Simulation summary

crystal, symmetry, case, experimental value, method, remark, result
TiCrCN, P4/mmm, -, -, GGA-PBEsol, not the ground state, formation energy -0.77 eV per atom
Al4Se3S, #156, -, -, DFT-LDA, -, calculated band gap 1.04 eV
WGeSi, #72, +1.2% uniaxial strain parallel to [010], -, GGA-PBEsol, -, "density of states within about 0.4 eV of the Fermi level 0.197 states/eV per atom; energy relative to the unstrained cell 2.536 meV/atom; uniaxial stress, positive in tension 4.892 GPa"
In2AlAsSb2, P3m1, +1.6% biaxial strain in the (0001) plane, -, GGA-PBEsol, -, lattice constant a 4.484 Å; lattice constant c 10.77 Å; density 5.092 g/cm³; mean distance to the nearest neighbour 2.699 Å; shortest distance from As to its first shell of neighbours 2.651 Å; longest distance from As to its first shell of neighbours 2.658 Å
Heusler MnNi2Ge, Fm-3m, at 7.5 GPa, -, GGA-PBE, -, density of states within about 0.2 eV of the Fermi level 0.664 states/eV per atom; mean Fermi velocity 4.038 10⁵ m/s; spin polarisation near the Fermi level -25.28 %; largest spin moment on one atom 3.348 μB
Na2Mg2CS, #99, +0.75% biaxial strain parallel to (001), -, GGA-PBEsol, -, volume 18.1 Å³ per atom
WTiGe2, #25, "ε = -2.25% along [001], all other strain components zero", -, r2SCAN+rVV10, -, density of states within about 0.2 eV of the Fermi level 0.386 states/eV per atom; mean Fermi velocity 6.405 10⁵ m/s
AlB3N3P, Imm2, at 3 GPa, -, rev-vdW-DF2, -, volume 10.7 Å³ per atom
SrRuS3, Imma, -, -, r2SCAN meta-GGA, -, density of states within about 0.2 eV of the Fermi level 0.493 states/eV per atom; spin polarisation near the Fermi level -83.63 %; largest spin moment on one atom 1.068 μB
magnesiochromite (MgCr2O4), -, -2.4% uniaxial strain parallel to [111], -, GGA-PBEsol, not the ground state, net magnetic moment 0.86 μB per atom
GeSb2S4, R-3m, -0.5% biaxial strain in the (0001) plane, -, r2SCAN meta-GGA, -, density of states within about 0.2 eV of the Fermi level 0.342 states/eV per atom
SnCuPF, P4/mmm, +3% shear strain between [001] and [100], -, GGA-PBEsol, -, density of states within about 0.2 eV of the Fermi level 0.140 states/eV per atom; energy relative to the unstrained cell 0.967 meV/atom; shear stress 0.605 GPa
CsNi3Sn3, #59, -, -, GGA-PBE, -, lattice constant a 4.278 Å; lattice constant b 7.785 Å; lattice constant c 8.860 Å
HfNbN2, #187, -, -, SevenNet-l3i5 (machine-learned potential), -, elastic constant C44 116.4 GPa; Poisson's ratio (Hill average) 0.276; longitudinal speed of sound in a polycrystal 6.230 km/s; transverse speed of sound in a polycrystal 3.463 km/s; elastic Debye temperature 510.1 K
Nb3AsP2, #44, -1% uniaxial strain parallel to [100], -, PET-OMat-S (machine-learned potential), -, "energy relative to the unstrained cell 1.071 meV/atom; uniaxial stress, positive in tension -2.023 GPa"
Sc2Se2Te, -, "sheet, +1.5% biaxial strain in its plane", -, GGA-PBE, -, calculated smallest direct gap 1.157 eV
WMoS2Se2, P-6m2, +1% uniaxial strain along [1-100], -, PBE+D3(BJ), -, "energy relative to the unstrained cell 1.173 meV/atom; uniaxial stress, positive in tension 2.011 GPa"
GeSiO4, P21/c, -, -, GGA-PBEsol, -, lowest optical phonon at the zone centre (negative if imaginary) 168.3 cm⁻¹; mean electronic relative permittivity 4.768; long-wavelength refractive index (mean over directions) 2.184
4H-Ge, -, -2% biaxial strain parallel to (0001), "unstrained Ge (Fd-3m): volume = 22.64 Å³/atom (298 K, diffraction)", GFN1-xTB (tight binding), -, volume 23.7 Å³ per atom
SnGe2Se3, #8, -, -, GGA-PBEsol, -, volume 23.4 Å³ per atom
WZrC2, R-3m, -, -, PET-OMat-S (machine-learned potential), -, formation energy -0.46 eV per atom
BaSe3, #113, +3% uniaxial strain parallel to [100], -, GGA-PBEsol, -, lowest optical phonon at the zone centre (negative if imaginary) 55.43 cm⁻¹
KInS2, #166, "(0001) plane strained biaxially by +1.5%, remaining dimensions unchanged", -, TASK, -, hole mass (harmonic mean over directions) 0.773 m_e
BaSrHf2O6, #25, "ε = +3.6% along [001], all other strain components zero", -, GGA-PBE, -, mean distance to the nearest neighbour 2.225 Å; shortest distance from Ba to its first shell of neighbours 2.925 Å; longest distance from Ba to its first shell of neighbours 3.149 Å